Simulation summary

We ran r2SCAN on TaRuIrRh [Pmmm] and found that its cell volume per atom is 14.6 A^3/atom.
We ran PBEsol on Mg2SnS3O [Cm] and found that its cell volume per atom is 21.3 A^3/atom.
When YAu2 [I4/mmm] is calculated with PBEsol, the cell volume per atom is 20.2 A^3/atom.
We ran r2SCAN on MoRu [Pmma] and found that its cell volume per atom is 14.6 A^3/atom.
When AuSnSb [P213] is calculated with OFR2, the cell volume per atom is 24.4 A^3/atom.
When TiMoCo2 [Cmmm] is calculated with r2SCAN, the cell volume per atom is 12.7 A^3/atom.
When ZrNbV4 [F-43m] is calculated with r2SCAN+SOC, the cell volume per atom is 15.7 A^3/atom.
When La2GaTe [P4/mmm] is calculated with r2SCAN, the cell volume per atom is 32.9 A^3/atom.
When MgCuAl [Cmcm] is calculated with PET-OMAD-S (machine-learned potential), the cell volume per atom is 16.1 A^3/atom.
We ran PBEsol on InAlNSb [P2221] and found that its cell volume per atom is 20.7 A^3/atom.
When Na2AuH5 [I4mm] is calculated with HSE06, the cell volume per atom is 12.7 A^3/atom.
We ran PBEsol on Ni5AuPd2 [Cmmm] and found that its cell volume per atom is 12.4 A^3/atom.
When LaLuTa2O8 [C2] is calculated with r2SCAN, the cell volume per atom is 12.8 A^3/atom.
When SrAg2SiSe4 [I-42m] is calculated with SevenNet-0 (machine-learned potential), the cell volume per atom is 25.8 A^3/atom.
We ran r2SCAN on Na2Al2Po3Te [Fmm2] and found that its cell volume per atom is 31.3 A^3/atom.
We ran r2SCAN+rVV10 on rhombohedral graphite (C) [R-3m] (at 3 GPa) and found that its cell volume per atom is 8.2 A^3/atom. In the lab, C (R-3m) at ambient pressure shows a volume of 8.74 Å³/atom (diffraction).
We ran r2SCAN on TiVGe [Pmmn] and found that its cell volume per atom is 15.0 A^3/atom.
When NaTlCdS2 [C2/m] is calculated with LDA, the cell volume per atom is 24.0 A^3/atom.
When BiSbOS2 [P4/nmm] (under biaxial strain of -3% in the (001) plane) is calculated with rVV10, the cell volume per atom is 21.1 A^3/atom.
We ran PBEsol on SrGdAu2Ga2 [P-3m1] and found that its cell volume per atom is 22.4 A^3/atom.
We ran HISS on In3AlPAs3 [R3m] and found that its cell volume per atom is 25.8 A^3/atom.
When Ti2Pt2GeSn [R3m] is calculated with PBEsol, the cell volume per atom is 18.4 A^3/atom.
We ran PET-OMAD-S (machine-learned potential) on Hf2NbC2N [I4mm] and found that its cell volume per atom is 11.5 A^3/atom.
We ran LDA on TaWGe [P4/nmm] and found that its cell volume per atom is 15.9 A^3/atom.